DFT results

When a two-dimensional structure of NbTe2 is calculated with DFT-LDA (remark: without LO-TO splitting), the highest-frequency Γ mode without LO–TO splitting is 278 1/cm. We ran DFT (r2SCAN) on a two-dimensional structure of WS2 (remark: without LO-TO splitting) and found that its highest-frequency Γ mode without LO–TO splitting is 436 1/cm. We ran PET-OMat-S (machine-learned potential) on Al3SbAs2 (Imm2) (remark: without LO-TO splitting) and found that its highest-frequency Γ mode without LO–TO splitting is 343 1/cm. When zincblende HgSe (F-43m) is calculated with DFT (r2SCAN) (remark: without LO-TO splitting), the highest-frequency Γ mode without LO–TO splitting is 115 1/cm. As measured, it has a highest zone-centre phonon of 133 cm⁻¹ (90 K, Raman scattering). We ran MACE-MPA-0+D3(BJ) (machine-learned potential) on Li2SnTeO6 (R3) (remark: without LO-TO splitting) and found that its highest-frequency Γ mode without LO–TO splitting is 730 1/cm. We ran DFT-LDA on Co2P (Fm-3m) (+2.25% biaxial strain in (001), no Poisson relaxation) (remark: without LO-TO splitting) and found that its highest-frequency Γ mode without LO–TO splitting is 406 1/cm. When MgNb2O6 (P42/mnm) is calculated with MACE-MPA-0 (machine-learned potential) (remark: without LO-TO splitting), the highest-frequency Γ mode without LO–TO splitting is 839 1/cm. In the lab, MgNb2O6 (Pbcn) shows a highest zone-centre phonon of 906.8 cm⁻¹ (powder, doped, Raman). We ran PBE+D3(BJ) on t-BaSnF4 (+3% strain along the [110] axis, no transverse cell relaxation) (remark: without LO-TO splitting) and found that its highest-frequency Γ mode without LO–TO splitting is 447 1/cm. Measurements on BaSnF4 (P4/nmm) find a highest zone-centre phonon of 467 cm⁻¹ (powder, Raman at ambient pressure). We ran PET-OMat-S (machine-learned potential) on HfNiSi2 (Pmn21) (remark: without LO-TO splitting) and found that its highest-frequency Γ mode without LO–TO splitting is 398 1/cm. When ZrSiC2 (P3m1) (ε_biax = +2% in the (0001) plane) is calculated with DFT (r2SCAN) (remark: without LO-TO splitting), the highest-frequency Γ mode without LO–TO splitting is 851 1/cm. We ran PET-MAD-S 1.6 (machine-learned potential) on ordered PbS0.75Se0.25 (R-3m) (remark: without LO-TO splitting) and found that its highest-frequency Γ mode without LO–TO splitting is 238 1/cm. We ran PET-OMat-S (machine-learned potential) on Ni3Cu4 (C2/m) (remark: without LO-TO splitting) and found that its highest-frequency Γ mode without LO–TO splitting is 276 1/cm. When MoSiC2 (P63mc) is calculated with DFT (PBEsol) (remark: without LO-TO splitting), the highest-frequency Γ mode without LO–TO splitting is 777 1/cm. We ran DFT (PBEsol) on RbAgI2 (P-3m1) (under 2 GPa) (remark: without LO-TO splitting) and found that its highest-frequency Γ mode without LO–TO splitting is 114 1/cm. When NiFe5Pt2 (Cmmm) is calculated with MACE-MPA-0 (machine-learned potential) (remark: without LO-TO splitting), the highest-frequency Γ mode without LO–TO splitting is 217 1/cm. We ran PET-MAD-S 1.6+D3(BJ) (machine-learned potential) on ordered Sn0.5Ge0.5O2 (Cmmm) (ε_[100] = -0.8%, uniaxial) (remark: without LO-TO splitting) and found that its highest-frequency Γ mode without LO–TO splitting is 819 1/cm. When Fe2Co2Au3 (I4mm) is calculated with PET-OMat-S (machine-learned potential) (remark: without LO-TO splitting), the highest-frequency Γ mode without LO–TO splitting is 225 1/cm. When BaTiO3 (Amm2) (at 9 GPa) is calculated with DFT (PBE) (remark: without LO-TO splitting), the highest-frequency Γ mode without LO–TO splitting is 512 1/cm. In the lab, BaTiO3 (Amm2) at ambient pressure shows a highest zone-centre phonon of 532 cm⁻¹ (Raman scattering). When TaWCrN3 (P3m1) is calculated with MACE-MPA-0 (machine-learned potential) (remark: without LO-TO splitting), the highest-frequency Γ mode without LO–TO splitting is 523 1/cm. When CsKGe2Cl6 (P4/mmm) is calculated with MACE-MPA-0 (machine-learned potential) (remark: without LO-TO splitting), the highest-frequency Γ mode without LO–TO splitting is 268 1/cm. When MnFe3Pt2Co2 (Pmmm) is calculated with PET-OMat-S (machine-learned potential) (remark: without LO-TO splitting), the highest-frequency Γ mode without LO–TO splitting is 252 1/cm. We ran PET-OMat-S (machine-learned potential) on TiMoAlC (P-3m1) (remark: without LO-TO splitting) and found that its highest-frequency Γ mode without LO–TO splitting is 655 1/cm. We ran optB88-vdW on InGaS2 (P-6m2) (+1.5% biaxial strain in the (0001) plane) (remark: without LO-TO splitting) and found that its highest-frequency Γ mode without LO–TO splitting is 307 1/cm. We ran SevenNet-0 (machine-learned potential) on Ni3Cu4Al5 (Cmm2) (remark: doubtful: it relaxed to a cell whose proportions differ from the given one's by over 8%; without LO-TO splitting) and found that its highest-frequency Γ mode without LO–TO splitting is 420 1/cm. When NaYF4 (R-3m) is calculated with DFT (PBEsol) (remark: without LO-TO splitting), the highest-frequency Γ mode without LO–TO splitting is 451 1/cm. When SiO2 (Imma) (ε_biax = +0.8% in the (100) plane) is calculated with DFT (PBE) (remark: without LO-TO splitting), the highest-frequency Γ mode without LO–TO splitting is 1193 1/cm. Experiment gives unstrained SiO2 (rutile (stishovite), P42/mnm) a highest zone-centre phonon of 967 cm⁻¹ (Raman scattering). When Li2CaGeO4 (I-42m) (-0.5% biaxial strain in the (001) plane) is calculated with DFT (PBEsol) (remark: without LO-TO splitting), the highest-frequency Γ mode without LO–TO splitting is 706 1/cm. When Lu2ScMg9 (P-3m1) is calculated with RPBE (remark: without LO-TO splitting), the highest-frequency Γ mode without LO–TO splitting is 243 1/cm. We ran DFT (PBEsol) on LiNaClBr (R3m) (ε_biax = +3% in the (0001) plane) (remark: without LO-TO splitting) and found that its highest-frequency Γ mode without LO–TO splitting is 288 1/cm. When SnZnSeTe (R3m) is calculated with rVV10 (remark: without LO-TO splitting), the highest-frequency Γ mode without LO–TO splitting is 198 1/cm. When TiSiO4 (F-43m) is calculated with LDA+U (remark: without LO-TO splitting), the highest-frequency Γ mode without LO–TO splitting is 1075 1/cm. We ran DFT (PBE) on CoTi (Pm-3m) (remark: without LO-TO splitting) and found that its highest-frequency Γ mode without LO–TO splitting is 228 1/cm.